Computed values

Ag8SnSe6 in Pmn21, on the r2SCAN structure by TASK (remark: it relaxed far from the starting structure) => calculated least direct gap 0.86 eV [lab value: optical gap = 0.83 eV (β', 295 K, absorption edge)]
chalcopyrite CdGeAs2 in I-42d by LDA => bulk modulus 66 GPa [lab value: bulk modulus = 69.7 GPa]
AsSeI in P21/c, #14 by SCAN => volume 31.6 Å³ per atom [lab value: volume = 30.09 Å³/atom (diffraction)]
delafossite CuCrO2 by PBE0 => lattice constant a 2.979 Å, lattice constant c 17.052 Å [lab value: a = 2.973, c = 17.1 Å (diffraction)]
MgCu2 in Fd-3m, #227 by AM05 => lattice constant a 6.952 Å [lab value: a = 7.05 Å (cubic Laves, MgCu2 type)]
CsCuS6 in P-1, #2 by HSEsol => calculated band gap 2.03 eV [lab value: band gap = 2.2 eV]
V2GeC in P63/mmc, #194 by vdW-DF3-opt2 (remark: the same as without the splitting, since it is a metal in vdW-DF3-opt2) => highest phonon at Γ with LO-TO splitting 683 cm⁻¹
TaNi3 in P21/m, #11 by LAK => net magnetic moment 0.00 μB per atom
CdI2-type TiTe2 by BEEF-vdW => net magnetic moment 0.00 μB per atom
n = 2 Ruddlesden–Popper Sr3Ti2O7 by rev-vdW-DF2 => formation energy -3.32 eV per atom
rutile MgF2 in P42/mnm by rev-vdW-DF2 => bulk modulus 96 GPa [lab value: bulk modulus = 101 GPa (TiO2 type)]
Mg2Cu in Fddd, #70 by PBE => lattice constant a 5.280 Å, lattice constant b 9.031 Å, lattice constant c 18.344 Å [lab value: a = 5.284, b = 9.07, c = 18.25 Å (diffraction, on the paper's own axes)]
Pb5Ge3O11 in P3 by r2SCAN => isotropic shear modulus 22.9 GPa, isotropic Young's modulus 57.0 GPa, isotropic Poisson's ratio 0.247, elastic constant C11 68.2 GPa, elastic constant C12 25.5 GPa, elastic constant C13 16.2 GPa [lab value: shear modulus = 23.91 GPa (trigonal, single crystal, 298 K, Hill average of single-crystal constants, adiabatic, resonance), Poisson's ratio = 0.249 (trigonal, single crystal, 298 K, Hill average of single-crystal constants, adiabatic, ultrasonic pulse), C11 = 68 GPa (298 K, ultrasonic), C12 = 25.2 GPa (298 K, ultrasonic pulse superposition), C13 = 18.9 GPa (298 K, ultrasonic)]
RbCuZrSe3 in Cmcm by HSE06 => formation energy -1.31 eV per atom
LiF by HSE06 => volume 8.1 Å³ per atom [lab value: volume = 8.17 Å³/atom (diffraction)]
B1 LiCl by revPBE+D3 => volume 15.7 Å³ per atom [lab value: volume = 17.00 Å³/atom (diffraction)]